Task: estimate the PBEsol result for Ga4Al3As7 (R3m, #160).
Answer: E_f -0.4 eV per atom

Q: What does PBEsol give for Ni4NbWAl6 (C2/m, #12) (remark: without LO-TO splitting)?
A: The highest phonon wavenumber at q = 0 (without LO–TO splitting) is 439 1/cm.

Q: What does MACE-MPA-0 (machine-learned potential) give for CrNi5 (Cmmm, #65)?
A: The frequency of the lowest Γ-point optical mode (negative values denote imaginary frequencies) is 160.4 1/cm.

Task: estimate the vdW-DF2 result for Mg3Cd3Se5Te (P3m1) (-1.6% uniaxial strain along [0001]).
Answer: calculated lowest direct bandgap 0.208 eV

Q: What does MACE-MPA-0 (machine-learned potential) give for IrRhZnGa (F-43m, #216)?
A: The G_Hill is 81.65 GPa, the Hill Young's modulus EH is 215.2 GPa, the elastic stiffness constant C11 is 277.9 GPa, the elastic stiffness constant C12 is 156.0 GPa, the elastic stiffness constant C44 is 99.29 GPa and the Poisson's ratio (Voigt–Reuss–Hill average) is 0.318.

Task: estimate the r2SCAN+D3(BJ) result for HfSnS4 (P-3m1, #164).
Answer: a 3.639 Å, unit-cell edge length c 11.81 Å, density 5.218 g cm⁻³, mean NN distance 2.551 Å, smallest first-neighbour distance of tin 2.563 Å and longest Sn–X distance (X = first-shell neighbor) 2.563 Å

Q: What does PET-MAD-S 1.6 (machine-learned potential) give for Ca2PdNiZn (Imm2, #44) (remark: without LO-TO splitting)?
A: The highest phonon wavenumber at q = 0 (without LO–TO splitting) is 211 1/cm.

Q: What does GFN1-xTB (tight binding) give for NiAs-type AlAs (P63/mmc, #194) (remark: doubtful: it relaxed to a cell whose proportions differ from the given one's by over 8%)?
A: The volume per atom is 17 A^3/atom.
When AlAs (F-43m) is measured, the volume is 22.67 Å³/atom (diffraction).

Task: estimate the HSE06 result for Pb2Sn2Se2STe (Cm, #8).
Answer: volume per atom 29 A^3/atom

Q: What does PBEsol give for La2Co2NiPtAs4 (C222, #21)?
A: The volume per atom is 17 A^3/atom.

Q: What does r2SCAN+SOC give for Hf4AgGaN2 (P-6m2, #187)?
A: The electronic density of states near the Fermi level (within about 0.2 eV) is 0.362 states/eV per atom.

Task: estimate the PET-OMat-S (machine-learned potential) result for WCu4Al3 (P4/mmm, #123).
Answer: incompressibility 138 GPa

Q: What does PET-OMAD-S (machine-learned potential) give for Y6ZnGeN8 (P-42m, #111)?
A: The incompressibility is 117 GPa.

Task: estimate the PBEsol+DMFT result for Ti3CN2 (I4/mmm, #139).
Answer: calculated band gap 0.0 eV

Task: estimate the LDA result for NiAlPSe (R3m, #160) (remark: without LO-TO splitting).
Answer: highest phonon wavenumber at q = 0 (without LO–TO splitting) 452 1/cm

Q: What does PBEsol+D3 give for NaCl-type MgSe?
A: The volume per atom is 20 A^3/atom.

Q: What does r2SCAN give for Zr3IrNi2Zn3 (P-62m, #189)?
A: The ab-plane electron-phonon resistivity at 300 K is 60.40 micro-ohm cm, the phonon-limited resistivity along the c axis at 300 K is 53.61 micro-ohm cm, the electron-phonon interaction constant lambda is 0.570 and the mean free path of electrons at 300 K is 3.055 nm.

Q: What does GW (G₀W₀@r2SCAN) give for NaLiCdO2 (C2/m, #12) ((001) in-plane biaxial strain of +2.25%, no out-of-plane cell relaxation)?
A: The calculated band gap is 2.5 eV.

Task: estimate the r2SCAN result for Mg3Rh2Ir (Cmmm, #65).
Answer: density 8.832 g cm⁻³, mean NN distance 2.674 Å, a 4.374 Å, unit cell dimension b 13.12 Å, unit-cell edge length c 3.087 Å and avg. NN distance at the Ir site (8 neighbors) 2.678 Å

Q: What does vdW-DF give for Mg3RhAg2 (P4/mmm)?
A: The volume per atom is 18 A^3/atom.

Q: What does PBEsol give for Yb2ScInO (P4/mmm, #123)?
A: The incompressibility is 81 GPa.

Q: What does MACE-MPA-0 (machine-learned potential) give for Mn2CoMoO6 (R3) (remark: doubtful: it relaxed to a cell whose proportions differ from the given one's by over 8%; without LO-TO splitting)?
A: The highest phonon wavenumber at q = 0 (without LO–TO splitting) is 693 1/cm.

Q: What does MACE-MPA-0 (machine-learned potential) give for LaCo2Ga2 (I4/mmm, #139) (remark: without LO-TO splitting)?
A: The highest phonon wavenumber at q = 0 (without LO–TO splitting) is 253 1/cm.

Task: estimate the MS0 result for Pb3FeNb2O9 (P-3m1, #164) (with the lattice vectors of Ba3FeNb2O9).
Answer: electronic density of states near the Fermi level (within about 0.4 eV) 0.118 states/eV per atom, spin polarisation of the electronic states near the Fermi level -80.71 % and highest spin magnetic moment among all atomic sites 3.750 μB

Q: What does PBEsol give for Mg5PdSn (P4/mmm, #123)?
A: The elastic stiffness constant C33 is 80.23 GPa, the elastic stiffness constant C44 is 37.88 GPa, the Poisson's ratio (Voigt–Reuss–Hill average) is 0.251, the speed of sound (longitudinal, polycrystalline) is 4.971 km/s, the transverse wave speed cT in a polycrystalline solid is 2.868 km/s and the Debye temperature (elastic) is 343.8 K.

Q: What does LDA give for K2CaCdBiSb (I212121, #24)?
A: The electron effective mass is 0.08 m₀.

Task: estimate the AM05 result for ZrMn3CoCu (R3m, #160) (remark: doubtful: it includes the strain energy of another functional's geometry).
Answer: E_f 0.0 eV per atom

Q: What does PET-OMat-S (machine-learned potential) give for Ta2WMoP4 (Amm2)?
A: The incompressibility is 205 GPa.

Q: What does r2SCAN give for zircon-type ScVO4 (I41/amd, #141)?
A: The a is 6.798 Å, the unit-cell edge length c is 6.132 Å, the density is 3.748 g cm⁻³, the mean NN distance is 1.778 Å and the average distance from V to its 4 nearest neighbors is 1.707 Å.
Measurements on it find a = 6.775, c = 6.136 Å (zircon) and a density of 3600 kg/m³.

Q: What does MACE-MPA-0 (machine-learned potential) give for HgIn4As4S (R3m)?
A: The incompressibility is 51 GPa.

Q: What does r2SCAN give for Sr2ScAlO6 (Fm-3m)?
A: The electron-phonon interaction constant lambda is 0.205 and the mean free path of electrons at 300 K is 5.357 nm.

Task: estimate the HSE06 result for Sc3Ir2Cu (P4/mmm).
Answer: frequency of the lowest Γ-point optical mode (negative values denote imaginary frequencies) 82.58 1/cm